compound & space group & system & functional & remark & highest phonon wavenumber at q = 0 (without LO–TO splitting) [1/cm] & experiment \\
\hline
K$_{3}$BaSe$_{2}$I & P4/mmm & at the lattice parameters of K$_{3}$BaSe$_{2}$Br & rev-vdW-DF2 & without LO-TO splitting & 166 & - \\
sulvanite-type copper tantalum sulfide & - & - & PBE & without LO-TO splitting & 409 & Cu3TaS4 (P-43m): highest zone-centre phonon 413 cm⁻¹ (nanostructure, Raman) \\
Fe$_{3}$Co$_{4}$Ni$_{2}$Ge$_{3}$ & P-3m1 & - & PET-OMat-S (machine-learned potential) & without LO-TO splitting & 238 & - \\
hexagonal diamond Si & P63/mmc & +2.4% biaxial strain in the (0001) plane & PBEsol & without LO-TO splitting & 491 & unstrained Si (4-layer polytype, P63/mmc): highest zone-centre phonon 516 cm⁻¹ (powder, Raman at room temperature) \\